{"formula": "tetragonal Pb2SeTe", "sg": "P-4m2", "xc": "DFT-PBEsol", "computed minimum vertical band gap [eV]": 0.698, "experiment": "PbSe0.5Te0.5 (alloy, Fm-3m): band gap = 0.3 eV (300 K, optical gap)"}
{"formula": "tetragonal potassium sodium chloride K2NaCl3", "sg": "I4/mmm", "case": "ε_biax = -3% in the (001) plane", "xc": "WC", "computed minimum vertical band gap [eV]": 4.945}